Simulation summary

L10 ZnPt in P4/mmm, Pd substituting for Pt, 25% Pd substitution by DFT-PBE => length of lattice vector a 2.891 Å, c-axis length 3.486 Å, mean dopant-site bond length (CN = 12) 2.755 Å, lattice volume change on a per-atom basis -0.376 %
A15 Nb3Ga in Pm-3n, Pb substituting for Ga, 1 in 8 by DFT-PBEsol => length of lattice vector a 5.144 Å, mean dopant-site bond length (CN = 12) 2.960 Å, lattice volume change on a per-atom basis 1.483 %
SnSiO4 in P-421m by DFT-PBE => length of lattice vector a 4.523 Å, c-axis length 5.975 Å, crystallographic density Dx 5.727 g cm⁻³, average nearest-neighbor distance 1.845 Å, minimum interatomic distance 1.804 Å
orthorhombic InS by DFT-PBEsol => length of lattice vector a 4.383 Å, b 10.68 Å, c-axis length 3.949 Å, crystallographic density Dx 5.279 g cm⁻³, average nearest-neighbor distance 2.516 Å, average distance from In to its 4 nearest neighbors 2.609 Å [measured: a = 4.443, b = 10.642, c = 3.94 Å (diffraction, on the paper's own axes), density 5.2 g/cm³ (orthorhombic, 298 K)]
ordered Ta0.5Nb0.5Se4 in P422 by DFT-PBE => length of lattice vector a 5.987 Å, c-axis length 6.473 Å, crystallographic density Dx 6.482 g cm⁻³, average nearest-neighbor distance 2.597 Å, minimum interatomic distance 2.574 Å
ordered Sn1.5Ge0.5C in P3m1 by DFT-PBE => length of lattice vector a 3.807 Å, c-axis length 9.713 Å
ordered Mg0.25Zn0.75O in Cm by DFT-PBE => length of lattice vector a 21.79 Å, b 3.291 Å, c-axis length 5.676 Å
HgGa15As16 in I-43m by DFT-PBE => length of lattice vector a 11.58 Å
orthorhombic VInO4, Sn substituting for In, 16.7% Sn substitution by DFT-PBE => length of lattice vector a 5.819 Å, b 8.700 Å, c-axis length 6.765 Å, mean dopant-site bond length (CN = 6) 2.194 Å, lattice volume change on a per-atom basis 0.570 %
WNbS2Se2 in P3m1 by PBE+D3(BJ) => length of lattice vector a 3.286 Å, c-axis length 12.31 Å
Au2P3 in C2/m, Te substituting for P (4-fold site), 8.33% Te by DFT-PBEsol => length of lattice vector a 5.858 Å, b 14.71 Å, c-axis length 4.777 Å, mean dopant-site bond length (CN = 4) 2.595 Å, lattice volume change on a per-atom basis 4.942 %
rock-salt HfN in Fm-3m by DFT-PBE => length of lattice vector a 4.535 Å, crystallographic density Dx 13.71 g cm⁻³, average nearest-neighbor distance 2.267 Å, minimum interatomic distance 2.267 Å [measured: a = 4.518 Å (fcc), density 13.84 g/cm³ (fcc, theoretical density)]